Simulation summary

Compound & Symmetry & Case & Method & Result & measured \\
\hline
Mg$_3$Mn$_2$N$_4$ & P4$_2$/n & - & r2SCAN & calculated min. direct gap 0.98 eV & - \\
Ag$_2$CF$_6$O$_2$V & P$\bar{1}$ & - & r2SCANh & calculated min. direct gap 2.40 eV; mass per unit volume 3.75 g/cm³ & - \\
BaMgP2 & Pnma & - & HSE06 & calculated min. direct gap 0.91 eV & - \\
CdCs$_2$I$_6$Sr & P2$_1$/c & - & HSE06 & calculated min. direct gap 3.46 eV & - \\
P$_4$Sb$_2$Zn$_3$ & P2$_1$/c & spin polarisation off & r2SCAN+rVV10 & calculated min. direct gap 0.71 eV & - \\
SbAsSe3 & P31 & - & HSE06 & calculated min. direct gap 1.05 eV & - \\
Ga$_2$LiSbSe$_2$ & I$\bar{4}$m2 & - & HSE06 & calculated min. direct gap 0.91 eV & - \\
AgBr$_2$Cu & P$\bar{4}$m2 & - & r2SCAN & calculated min. direct gap 0.75 eV; calculated band gap in the presence of spin-orbit coupling 0.73 eV & - \\
2H-BaNiO3 & P63/mmc & - & HSE06 & calculated min. direct gap 3.25 eV & - \\
MgSc4ON4 & I4/m & - & HSE06 & calculated min. direct gap 2.38 eV & - \\
MgO$_4$V$_2$ & I4$_1$/a & - & r2SCAN+U & calculated min. direct gap 1.57 eV & - \\
Ge$_3$N$_4$ & R$\bar{3}$m & - & HSE06 & calculated min. direct gap 3.84 eV & - \\
Al$_3$O$_6$Rh & R3 & - & r2SCAN & calculated min. direct gap 2.82 eV & - \\
CaCu2O3 & C2/c & - & r2SCANh & calculated min. direct gap 2.37 eV; mass per unit volume 5.21 g/cm³; energy relative to competing phases 44 meV per atom & - \\
CaO$_4$Se & Imma & - & r2SCAN & calculated min. direct gap 4.50 eV & - \\
CaCdO2 & R-3m & - & HSE06 & calculated min. direct gap 3.98 eV; calculated band gap in the presence of spin-orbit coupling 3.41 eV & Cd0.5Ca0.5O (alloy, Fm-3m): optical gap 2.83 eV \\